Computed values

ordered Ta$_{0.5}$Nb$_{0.5}$N [#174], (0001) in-plane biaxial strain of +3%, no out-of-plane cell relaxation | PET-MAD-S 1.6 (machine-learned potential) | energy relative to the unstrained cell: 41.82 meV/atom | mean in-plane stress, positive in tension: 18.64 GPa
In$_{2}$Ga$_{2}$P$_{3}$Sb [#38], uniaxial [100] strain of -1.6% | DFT (r2SCAN) | volume: 24.8 Å³/atom
Ge$_{2}$Au$_{2}$Te$_{5}$ [#164] | HSEsol | computed band gap: 0.00 eV
In$_{2}$GaP$_{3}$ [#156], with the lattice vectors of In$_{2}$GaAs$_{3}$ | PET-OMAD-S (machine-learned potential) | elastic constant C44: 28.02 GPa | Poisson's ratio (Hill average): 0.184 | longitudinal speed of sound in a polycrystal: 4.441 km/s | transverse speed of sound in a polycrystal: 2.764 km/s | elastic Debye temperature: 304.4 K
La$_{4}$LuSc$_{3}$O$_{12}$ [#2] | DFT (r2SCAN) | longest distance from La to its first shell of neighbours: 2.973 Å
Pt$_{2}$BeSi [#225] | DFT (PBEsol) | lowest optical phonon at the zone centre (negative if imaginary): 89.70 cm⁻¹
Ti$_{3}$W$_{2}$VN$_{6}$ [#38] | DFT (PBE) | longest distance from N to its first shell of neighbours: 2.185 Å
PbCdSe$_{2}$ [#31] | WC | formation energy: -0.46 eV/atom
Ga$_{5}$AlAs$_{6}$ [#8], +1.5% isotropic strain within the (001) plane | DFT (PBE) | energy relative to the unstrained cell: 4.667 meV/atom | mean in-plane stress, positive in tension: 2.039 GPa
Al4Hf3C6 [R-3m], +0.75% biaxial strain in the (0001) plane | DFT (PBEsol) | lattice constant a: 3.326 Å | lattice constant c: 48.50 Å | density: 7.671 g/cm³ | mean distance to the nearest neighbour: 2.117 Å | shortest distance from Al to its first shell of neighbours: 1.940 Å | longest distance from Al to its first shell of neighbours: 2.174 Å
Cd$_{5}$MgS$_{3}$Se$_{3}$ [#156] | PBE+rVV10L (remark: doubtful: it includes the strain energy of another functional's geometry) | formation energy: -0.72 eV/atom
ScGaSb$_{2}$ [#166] | PET-MAD-S 1.6 (machine-learned potential) | formation energy: -0.36 eV/atom
PbO, 2D sheet, biaxial in-plane strain ε = +1.5% | DFT (PBEsol) | computed smallest direct gap: 2.900 eV
cubic perovskite BaSnO$_{3}$ | PET-OMat-S (machine-learned potential) | shear modulus (Hill average): 87.34 GPa | Young's modulus (Hill average): 215.1 GPa | elastic constant C11: 247.9 GPa | elastic constant C12: 76.21 GPa | elastic constant C44: 88.35 GPa | Poisson's ratio (Hill average): 0.231; vs experiment: shear modulus 99.9 GPa (cubic, ceramic, 298 K, about 95% dense), Young's modulus 244 GPa (ceramic, 298 K, 95% dense), Poisson's ratio 0.22 (ceramic, 298 K, 95% dense, derived from measured E and G)
CuTaS$_{3}$ [#62] | PET-MAD-S 1.6+D3(BJ) (machine-learned potential) | volume: 19.4 Å³/atom; vs experiment: volume 19.80 Å³/atom (diffraction)
LaH$_{2}$F [#191] | DFT (PBEsol) | elastic constant C33: 239.6 GPa | elastic constant C44: 4.00 GPa
BCT-ZnO, uniaxial [001] strain of +1% | DFT (PBE) | lowest optical phonon at the zone centre (negative if imaginary): 53.79 cm⁻¹
15R-ZnS, [1$\bar{1}$00], [0001] shear strain component = +2.25% | BLYP | mean electron effective mass: 0.16 m_e; vs experiment: unstrained ZnS (phase not stated): electron mass 0.28 m_e (300 K)
Na$_{3}$Cu$_{5}$O$_{4}$ [#8] | PBE+D3(BJ) | computed smallest direct gap: 0.914 eV
TaN [#189], (10$\bar{1}$0) in-plane biaxial strain of +1.5%, no out-of-plane cell relaxation | DFT-LDA | density of states within about 0.2 eV of the Fermi level: 0.107 states/eV per atom
MoMnCoAl [#215] | DFT (PBE) | computed gap between filled and empty bands at the mesh's k-points, which can be wider than the band gap (0 if under 0.1 eV): 0.00 eV
NaBi$_{2}$NbO$_{6}$ [#99] | DFT (r2SCAN) | computed smallest direct gap: 2.167 eV
BaSrRuPbO6 [I-4] | DFT (PBE) | volume: 15.0 Å³/atom
GeC$_{5}$Si$_{2}$ [#8], uniaxial [100] strain of -1% | DFT (r2SCAN) | energy relative to the unstrained cell: 1.838 meV/atom | uniaxial stress, positive in tension: -6.180 GPa